compound & symmetry & system & functional & average volume per atom [Å3/atom] & experiment \\
\hline
tetragonal AlAgMg$_2$Te$_4$ & I$\bar{4}$2m & - & MACE-MPA-0 (machine-learned potential) & 33.0 & - \\
C7H10N2O2 & P-1 & at 2 GPa & r2SCAN+D3(BJ) & 7.4 & C7H10N2O2 (P-1) at ambient pressure: volume = 9.08 Å³/atom (diffraction) \\
tetragonal TiBaO$_3$ & I4/m & - & SevenNet-0 (machine-learned potential) & 15.9 & TiBaO3 (R3m): volume = 12.83 Å³/atom (diffraction) \\
monoclinic Ga$_2$CaSr$_2$As$_4$ & C2/m & biaxially strained by -2.4% in the (001) plane & r2SCAN & 24.5 & - \\
hexagonal Zr$_2$S & P6$_3$/mmc & pressurized to 5 GPa & PET-MAD-S 1.6 (machine-learned potential) & 19.6 & - \\
Ag3AsSe3 & R3c & -1.5% biaxial strain in the (0001) plane & PET-MAD-S 1.6 (machine-learned potential) & 23.9 & unstrained Ag3AsSe3 (R3c): volume = 23.06 Å³/atom (diffraction) \\
Co9Cu5 & Amm2 & +2.4% biaxial strain in the (001) plane & SevenNet-0 (machine-learned potential) & 11.4 & - \\
orthorhombic NiPd$_3$Fe$_3$Mn & Pmm2 & biaxially strained by +0.8% in the (001) plane & SevenNet-l3i5 (machine-learned potential) & 13.2 & - \\